Formula, Space group, Case, Method, Result, lab value
Co4SiGe3, "R3, #146", "zinc-on-cobalt substitution (next to 6 Co, 6 Ge and 1 Si), +1% biaxial strain in the (0001) plane (cubic {111}), 12.5% Zn substitution", DFT-PBE, unit cell dimension a 6.568 Å; lattice parameter c 8.025 Å; average distance from the dopant site to its 13 nearest neighbors 2.667 Å; per-atom volume change ΔV/V_0 2.292 %, -
NaBi, "P4/mmm, #123", "germanium-on-bismuth substitution, 1/16 substitution", DFT-PBEsol, unit cell dimension a 3.380 Å; lattice parameter c 4.829 Å; average distance from the dopant site to its 12 nearest neighbors 3.350 Å; per-atom volume change ΔV/V_0 -0.604 %, -
SnGe, "F-43m, #216", "antimony-on-tin substitution, 1/16 substitution", DFT-PBEsol, unit cell dimension a 6.139 Å; average distance from the dopant site to its 4 nearest neighbors 2.695 Å; per-atom volume change ΔV/V_0 0.915 %, -
FeNiB2, "Pmc21, #26", "sulfur-on-boron substitution (site 1 of 2), dopant: S, 6.25%", DFT-PBE, unit cell dimension a 3.049 Å; lattice parameter b 3.949 Å; lattice parameter c 5.416 Å; average distance from the dopant site to its 2 nearest neighbors 2.030 Å; per-atom volume change ΔV/V_0 3.194 %, -
KCu4S3, "P4/mmm, #123", -, DFT-PBEsol, unit cell dimension a 3.814 Å; lattice parameter c 9.196 Å, a = 3.899 Å
MgYTl, "P-62m, #189", -, DFT-PBE, unit cell dimension a 7.564 Å; lattice parameter c 4.672 Å; density 6.835 g/cm³; mean nearest-neighbor separation 3.034 Å; minimum distance between any two atoms 2.923 Å, "a = 7.505, c = 4.598 Å (diffraction)"
cadmium germanium arsenide, "Amm2, #38", "indium-on-germanium substitution (site 1 of 2), dopant: In, 25%", DFT-PBE, unit cell dimension a 8.526 Å; lattice parameter b 8.387 Å; lattice parameter c 12.17 Å; average distance from the dopant site to its 4 nearest neighbors 2.716 Å; per-atom volume change ΔV/V_0 1.294 %, -
In3Al2As5, "Cm, #8", "magnesium-on-indium substitution (site 2 of 2), 1/9 substitution", DFT (r2SCAN), unit cell dimension a 7.214 Å; lattice parameter b 21.04 Å; lattice parameter c 4.164 Å; average distance from the dopant site to its 4 nearest neighbors 2.574 Å; per-atom volume change ΔV/V_0 -0.531 %, -
tetratantalum hafnium pentacarbide, "R-3m, #166", "nitrogen-on-carbon substitution (site 1 of 3), dopant: N, 20%", DFT (r2SCAN), unit cell dimension a 3.179 Å; lattice parameter c 38.72 Å; average distance from the dopant site to its 6 nearest neighbors 2.284 Å; per-atom volume change ΔV/V_0 -0.484 %, -
In2CS, R3m, -, DFT-PBEsol, unit cell dimension a 3.791 Å; lattice parameter c 19.80 Å; density 5.535 g/cm³; mean nearest-neighbor separation 2.266 Å; minimum distance between any two atoms 2.147 Å, -
magnesium metasilicate, "C2/m, #12", "copper-on-magnesium substitution, 1/6 substitution", DFT-PBE, unit cell dimension a 10.81 Å; lattice parameter b 2.785 Å; lattice parameter c 6.514 Å; average distance from the dopant site to its 6 nearest neighbors 2.114 Å; per-atom volume change ΔV/V_0 0.881 %, -
SiC, Pmma, "P substituting for Si (next to 4 C), 1 in 16", DFT-PBEsol, unit cell dimension a 2.969 Å; lattice parameter b 3.098 Å; lattice parameter c 9.157 Å; average distance from the dopant site to its 4 nearest neighbors 1.822 Å; per-atom volume change ΔV/V_0 -0.833 %, -
germanium disulfide, "C2/m, #12", -, r2SCAN+D3(BJ), unit cell dimension a 10.71 Å; lattice parameter b 5.855 Å; lattice parameter c 5.935 Å, -
IrCo4, C2/m, -, DFT-PBE, unit cell dimension a 8.461 Å; lattice parameter b 2.583 Å; lattice parameter c 6.233 Å; density 12.11 g/cm³; mean nearest-neighbor separation 2.482 Å; β (conventional cell) 120.5 deg, -
WMoTe4, P21/m, "P substituting for Te (site 4 of 4), 3.12% P", PBE+D3(BJ), unit cell dimension a 6.291 Å; lattice parameter b 3.470 Å; lattice parameter c 13.42 Å; average distance from the dopant site to its 3 nearest neighbors 2.467 Å; per-atom volume change ΔV/V_0 -0.364 %, -
Ga8Se5S3, "P1, #1", "chlorine-on-sulfur substitution (site 2 of 3), 1/6 substitution", PBE+D3(BJ), unit cell dimension a 3.740 Å; lattice parameter b 6.453 Å; lattice parameter c 16.22 Å; average distance from the dopant site to its 3 nearest neighbors 2.596 Å; per-atom volume change ΔV/V_0 0.974 %, -
beta-germanium nitride, -, "sulfur-on-nitrogen substitution (site 1 of 2), 1/16 substitution", DFT-PBE, unit cell dimension a 8.311 Å; lattice parameter c 3.155 Å; average distance from the dopant site to its 3 nearest neighbors 2.274 Å; per-atom volume change ΔV/V_0 5.973 %, -
titanium disilicide, "C2/c, #15", "indium-on-silicon substitution (12-fold site), 1/20 substitution", DFT-PBEsol, unit cell dimension a 3.537 Å; lattice parameter b 13.44 Å; lattice parameter c 3.590 Å; average distance from the dopant site to its 12 nearest neighbors 2.815 Å; per-atom volume change ΔV/V_0 2.357 %, -
Al6O, "R-3m, #166", "chlorine-on-oxygen substitution, dopant: Cl, 12.5%", DFT (r2SCAN), unit cell dimension a 7.357 Å; lattice parameter c 19.16 Å; average distance from the dopant site to its 3 nearest neighbors 2.707 Å; per-atom volume change ΔV/V_0 -0.373 %, -
HfSnSi2O8, Cmm2, -, DFT-PBE, unit cell dimension a 6.383 Å; lattice parameter b 6.434 Å; lattice parameter c 5.989 Å, -
GaAlSbBi, "P3m1, #156", "silicon-on-bismuth substitution, doped with 11.1% silicon, biaxially strained by +0.75% in the ordered crystal's own (0001) plane", DFT-PBE, unit cell dimension a 4.494 Å; lattice parameter c 7.260 Å; average distance from the dopant site to its 4 nearest neighbors 2.485 Å; per-atom volume change ΔV/V_0 -0.999 %, -
cupric oxide, "P42/mmc, #131", "hydrogen-on-oxygen substitution, 1/16 substitution", DFT-PBEsol, unit cell dimension a 2.880 Å; lattice parameter c 5.088 Å; average distance from the dopant site to its 4 nearest neighbors 1.793 Å; per-atom volume change ΔV/V_0 -1.435 %, -
In2Ga2SSe3, "P3m1, #156", -, PBE+D3(BJ), unit cell dimension a 3.853 Å; lattice parameter c 16.23 Å, -
zinc-blende AlAs, F-43m, "Sb substituting for As, 1 in 27", DFT-PBE, unit cell dimension a 5.751 Å; average distance from the dopant site to its 4 nearest neighbors 2.622 Å; per-atom volume change ΔV/V_0 0.977 %, -
CaZnC2O6, R-3, -, DFT (r2SCAN), unit cell dimension a 4.812 Å; lattice parameter c 16.01 Å, "a = 4.818, c = 16.029 Å (minrecordite)"
NaSc2AuO4, "P-1, #2", -, DFT-PBE, unit cell dimension a 3.261 Å; lattice parameter b 5.609 Å; lattice parameter c 6.562 Å; density 5.409 g/cm³; mean nearest-neighbor separation 2.077 Å; average distance from Na to its 2 nearest neighbors 2.165 Å, -
GeSiC2, "R3m, #160", "gallium-on-silicon substitution, 1/7 substitution", DFT-PBE, unit cell dimension a 3.177 Å; lattice parameter c 16.37 Å; per-atom volume change ΔV/V_0 0.964 %, -
In3Al2GaAs3Sb3, "Cm, #8", -, DFT (r2SCAN), unit cell dimension a 7.484 Å; lattice parameter b 12.96 Å; lattice parameter c 7.563 Å; β (conventional cell) 109.3 deg, -
Zr2TaC2N, "I4/mmm, #139", "tin-on-zirconium substitution, 1/10 substitution", DFT (r2SCAN), unit cell dimension a 3.263 Å; lattice parameter c 13.74 Å; average distance from the dopant site to its 6 nearest neighbors 2.319 Å; per-atom volume change ΔV/V_0 0.329 %, -
ZnGeN2, R-3m, -, DFT (r2SCAN), unit cell dimension a 2.957 Å; lattice parameter c 15.10 Å, -
HgTl2C2, "P-3m1, #164", "gold-on-mercury substitution, dopant: Au, 14.3%", rev-vdW-DF2, unit cell dimension a 3.549 Å; lattice parameter c 8.542 Å; average distance from the dopant site to its 6 nearest neighbors 2.198 Å; per-atom volume change ΔV/V_0 -0.606 %, -
GeSiO4, P-421m, "Al substituting for Ge, 1 in 4", DFT-PBEsol, unit cell dimension a 4.297 Å; lattice parameter c 5.571 Å; average distance from the dopant site to its 6 nearest neighbors 1.883 Å; per-atom volume change ΔV/V_0 -0.504 %, -